## InAlGa₂Se₂S₂ (#156), (1,1) superlattice
SevenNet-0+D3(BJ) (machine-learned potential) results
energy of formation: -0.65 eV/atom

## Cu₂RbKC₄ (#123), (1,1) superlattice
PBEsol results
remark: doubtful
mean electron mass: 0.49 m_e

## chalcopyrite copper aluminium diselenide (#122)
PET-OMAD-S (machine-learned potential) results
volume: 21.3 Å³/atom
lab value: volume 21.54 Å³/atom (diffraction)

## CdRu₂Y₃ (#123)
PET-OMAD-S (machine-learned potential) results
shear modulus (Hill average): 36.75 GPa
Young's modulus (Hill average): 96.51 GPa
elastic constant C11: 162.0 GPa
elastic constant C12: 55.32 GPa
elastic constant C13: 58.83 GPa
elastic constant C33: 113.9 GPa

## TaZn3 (P-6m2)
r2SCAN+SOC results
density of states within about 0.4 eV of the Fermi level: 0.477 states/eV per atom

## TiCo2Cu (P4/mmm)
PBEsol results
energy of formation: -0.24 eV/atom

## SnO2 (P42/nmc)
PBEsol results
remark: doubtful: the cell is unstable against strain in DFT
elastic constant C11: 274.0 GPa
elastic constant C12: 249.6 GPa
elastic constant C13: 75.91 GPa
elastic constant C33: 211.3 GPa
elastic constant C44: -16.21 GPa

## NbNaKCl₂Br₄ (#12), (2,2) superlattice
r2SCAN results
energy of formation: -1.60 eV/atom

## PbCdP₂ (#122)
SG4 results
volume: 26.4 Å³/atom

## Mo₂Ti₂GeSi (#99)
r2SCAN+rVV10 results
density of states within about 0.4 eV of the Fermi level: 0.799 states/eV per atom

## Ga₆CdLiCa₂ (#115), (1,1) superlattice
rev-vdW-DF2 results
remark: doubtful: it includes the strain energy of another functional's geometry
energy of formation: -0.38 eV/atom

## SnZnHf₄ (#129), (2,2) superlattice
PBEsol results
elastic Debye temperature: 233.0 K

## BiSmO₂Br₂ (#99), (1,1) superlattice
OFR2 results
net moment: 0.83 μB/atom

## NbS2H, sheet
rev-vdW-DF2 results
calculated smallest direct gap: 2.847 eV

## RuMoSi (#62)
PBEsol results
density of states within about 0.4 eV of the Fermi level: 0.831 states/eV per atom

## BiMnNi₆ (#166), (2,2) superlattice
PET-OMat-S (machine-learned potential) results
energy of formation: 0.04 eV/atom